When Ni2 Sc1 (Fd3̄m, #227) is calculated with r2SCAN, the signed spin polarisation of the current (majority +, minority −) is 0.00 %, the minimum plasma frequency over all directions is 3.40 eV, the max. eigenvalue of the ωp tensor is 3.40 eV, the ρλ figure of merit is 14.2 10⁻¹⁶ Ω m², the minimum ρλ over the transport axes is 14.2 10⁻¹⁶ Ω m² and the resistivity scaling figure of merit ρ0 × λ (worst axis) is 14.2 10⁻¹⁶ Ω m². We ran r²SCAN+U+rVV10 on Mo7 Ni5 O26 (P2, #3) and found that its cell volume per atom is 11.8 A^3/atom. When Sr3GeO5 (Pa-3) is calculated with r²SCAN+rVV10, the bulk modulus B is 95 GPa. We ran r2SCAN on A-type Nd₂O₃ and found that its bulk modulus B is 135 GPa. In experiments on Nd2O3 (P-3m1), the bulk modulus is 136 GPa (powder, high-pressure equation of state). When C1 O2 Sc3 (C2/c, #15) is calculated with PBEsol, the crystallographic density Dx is 4.38 g/cc, the decomposition energy (negative if stable) is -44 meV/atom and the density of states at the Fermi energy is 0.21 per eV per atom. When Ga1 O6 Sn1 Ta1 (P4₂nm, #102) is calculated with LDA, the crystallographic density Dx is 7.81 g/cc. When F3 Rh1 (Pm3̄m, #221) (NSP calculation) is calculated with r2SCAN, the cell volume per atom is 15.4 A^3/atom. Experimentally, F3 Rh1 (R-3c) has a volume of 11.64 Å³/atom (diffraction). We ran HSE06 on Mg2 O8 Sn3 (P4₃32, #212) and found that its theoretical minimum direct energy gap is 4.30 eV, its crystallographic density Dx is 5.37 g/cc and its decomposition energy (negative if stable) is 46 meV/atom. When In1 Li6 N3 (C2/m, #12) is calculated with r2SCAN, the bulk modulus B is 80 GPa. When a silver vacancy defect (Vac_Ag) in Ag2 O8 Te3 (P2₁/c, #14) is calculated with the study of a defect (r²SCAN, against HSE06's band edges), the defect formation energy E_f (EF at midgap, most favorable chemical potentials) is 0.33 eV. When the (011) surface of Yb3LuNiCu3Sn4 (Pmc21) is calculated with r2SCAN (remark: on the Yb3LuCu2Sn2 side of (011), N next to Lu, H to Cu and Lu), the r²SCAN barrier height ΔE‡ for dissociating adsorbed NH₃ is 0.82 eV and the r2SCAN transition-state energy for NH₃ dissociation is -0.35 eV. We ran r²SCAN+rVV10 on Be1 Cl5 Tl3 (I4/mcm, #140) and found that its E_f is -1.42 eV/atom. We ran r2SCAN on Ge2 O8 Sn1 Zn2 (C2/c, #15) and found that its elastic shear modulus is 62 GPa and its Young's modulus is 163 GPa. We ran r2SCAN on O2 Te1 Y2 (Pnma, #62) and found that its cell volume per atom is 18.7 A^3/atom. We ran derived from HSE06, and from the study of a defect (r²SCAN, against HSE06's band edges) on a hydrogen interstitial (Hᵢ) in As2 O7 Zn2 (C2/c, #15) and found that its formation energy of H⁺ with the Fermi level at the H donor level is 0.99 eV. When Co8 O32 Po1 S7 (Cmm2, #35) is calculated with r²SCAN+U, the net magnetic moment μ is 0.00 μB/atom.